{"formula": "cubic CoAgP", "sg": "F-43m", "xc": "PBEsol+SOC", "density of electronic states g(E) within roughly 0.2 eV on either side of the Fermi level [states/eV per atom]": 0.833, "maximum atom-resolved spin moment [Bohr magnetons]": 0.944, "largest orbital moment magnitude on any atom [Bohr magnetons]": 0.071}
{"formula": "tetragonal RuIrLa4Ca4", "sg": "I4/mmm", "case": "+1% biaxial strain in the (001) plane", "xc": "PET-OMat-S (machine-learned potential)", "lowest optical phonon frequency at Γ (imaginary shown as negative) [1/cm]": -34.30}
{"formula": "Y2AgSn", "sg": "Fm-3m", "xc": "r2SCAN", "calculated bandgap [eV]": 0.0}
{"formula": "cubic lithia", "sg": "Fm-3m", "xc": "PET-OMAD-S (machine-learned potential)", "volume [Å³/atom]": 8, "observed": "volume = 8.23 Å³/atom (diffraction)"}
{"formula": "Pt3S2Se4", "sg": "P3m1", "xc": "r2SCAN+rVV10", "remark": "without LO-TO splitting", "highest-frequency Γ mode without LO–TO splitting [1/cm]": 319}
{"formula": "cubic NbInMg4O8", "sg": "F-43m", "xc": "r2SCAN", "remark": "without LO-TO splitting", "highest-frequency Γ mode without LO–TO splitting [1/cm]": 796}
{"formula": "tetragonal Ir2NbHfCa", "sg": "I-4m2", "xc": "PET-OMat-S (machine-learned potential)", "elastic constant C44 [GPa]": 35.36, "Poisson's ratio ν_H in the Hill approximation": 0.365, "longitudinal wave velocity of the polycrystalline aggregate [km s⁻¹]": 4.137, "aggregate shear-wave velocity V_S [km s⁻¹]": 1.910, "θ_D^el [K]": 230.1}
{"formula": "orthorhombic VBaN3", "sg": "Cmcm", "xc": "BLYP", "density of electronic states g(E) within roughly 0.2 eV on either side of the Fermi level [states/eV per atom]": 0.170}
{"formula": "SrPt5", "sg": "P6/mmm", "xc": "vdW-DF-cx", "ΔH_f [eV atom⁻¹]": -0.5}
{"formula": "tetragonal NiScSrAs2", "sg": "I-4m2", "xc": "HSE06", "volume [Å³/atom]": 21}
{"formula": "tetragonal Cu3Au5", "sg": "P4/mmm", "xc": "EAM (force field)", "remark": "without LO-TO splitting", "highest-frequency Γ mode without LO–TO splitting [1/cm]": 189}
{"formula": "Hf2N2O", "sg": "C2/m", "xc": "PBEsol", "lowest optical phonon frequency at Γ (imaginary shown as negative) [1/cm]": 97.03}
{"formula": "cubic InCuBa2", "sg": "Fm-3m", "xc": "r2SCAN", "remark": "doubtful", "lowest optical phonon frequency at Γ (imaginary shown as negative) [1/cm]": 36.13}
{"formula": "rhombohedral ordered ScSe0.5S0.5", "sg": "R-3m", "xc": "PBEsol", "ω_p ∥ c [eV]": 2.783, "directionally averaged resistivity–mean free path product [10⁻¹⁶ Ω m²]": 16.02, "basal-plane resistivity scaling figure of merit (ρ_0λ) [10⁻¹⁶ Ω m²]": 13.06, "c-axis resistivity scaling figure of merit (ρ_0λ) [10⁻¹⁶ Ω m²]": 29.34, "energy per atom referenced to the R3m structure [meV atom⁻¹]": 14.70, "Poisson's ratio ν_H in the Hill approximation": 0.281}
{"formula": "monoclinic AgRbO2", "sg": "C2/c", "xc": "r2SCAN", "ΔH_f [eV atom⁻¹]": -0.8}
{"formula": "BaCaSr4In2O2", "sg": "I4/mmm", "case": "+1.12% shear strain between [001] and [100]", "xc": "r2SCAN", "remark": "without LO-TO splitting", "highest-frequency Γ mode without LO–TO splitting [1/cm]": 303}
{"formula": "chalcopyrite magnesium silicon phosphide", "case": "-2% uniaxial strain along [110]", "xc": "BLYP", "calculated bandgap [eV]": 1.8, "observed": "unstrained MgSiP2 (I-42d): band gap = 2.2 eV"}
{"formula": "monoclinic Sc2SiGeO7", "sg": "Cm", "case": "-0.75% biaxial strain in the (001) plane", "xc": "PBEsol", "E(ε) − E(0) [meV atom⁻¹]": 0.760, "average in-plane stress (σ_xx + σ_yy)/2 (tensile > 0) [GPa]": -1.371}
{"formula": "BaBe2PAs", "sg": "I4mm", "xc": "PBEsol+D3(BJ)", "volume [Å³/atom]": 18}
{"formula": "tetragonal Al2GaAs2Sb", "sg": "I-4m2", "xc": "PET-OMAD-S (machine-learned potential)", "ΔH_f [eV atom⁻¹]": -0.3}
{"formula": "hexagonal TeAsCl", "sg": "P63mc", "case": "-1.2% uniaxial strain along [1-100]", "xc": "HSE06+D3", "volume [Å³/atom]": 27}
{"formula": "MgO", "sg": "Fm-3m", "xc": "PBEsol", "average κ_L at room temperature [W m-1 K-1]": 56.26, "directionally averaged lattice thermal conductivity at room temperature without isotope scattering [W m-1 K-1]": 64.31, "observed": "thermal conductivity = 37.7 W/(m K) (298 K)"}
{"formula": "ScB2C2", "sg": "I4/mcm", "xc": "HSE06", "ΔH_f [eV atom⁻¹]": -0.4}
{"formula": "tetragonal V2Se", "sg": "P4/nmm", "xc": "HSEsol", "calculated bandgap [eV]": 0.0}
{"formula": "MgSnF6", "sg": "Fm-3m", "xc": "PBEsol", "Hill shear modulus [GPa]": 37.44, "Young's modulus (Voigt–Reuss–Hill average) [GPa]": 96.51, "elastic constant C11 [GPa]": 186.4, "elastic constant C12 [GPa]": 21.11, "elastic constant C44 [GPa]": 20.61}
{"formula": "tetragonal PdNiLa2", "sg": "P4/mmm", "xc": "mBEEF", "remark": "doubtful", "mean magnitude of the group velocity on the Fermi surface [10⁵ m/s]": 4.528}
{"formula": "trigonal Al2Mg2Se3Te2", "sg": "P-3m1", "xc": "PET-OMAD-S+D3(BJ) (machine-learned potential)", "elastic constant C44 [GPa]": 15.86, "Poisson's ratio ν_H in the Hill approximation": 0.277}
{"formula": "monoclinic BeMg2O3", "sg": "Cc", "xc": "MACE-MPA-0 (machine-learned potential)", "volume [Å³/atom]": 10}
{"formula": "La5ScIn2N2", "sg": "I4/mmm", "xc": "HISS", "incompressibility [GPa]": 78}
{"formula": "ScCdPt4", "sg": "F-43m", "xc": "MACE-MPA-0 (machine-learned potential)", "incompressibility [GPa]": 161}
{"formula": "rhombohedral Zn5Hg2S4Se3", "sg": "R3m", "xc": "Stillinger-Weber (force field)", "incompressibility [GPa]": 75}
{"formula": "rhombohedral Sn5Mg", "sg": "R32", "xc": "rev-vdW-DF2", "volume [Å³/atom]": 26}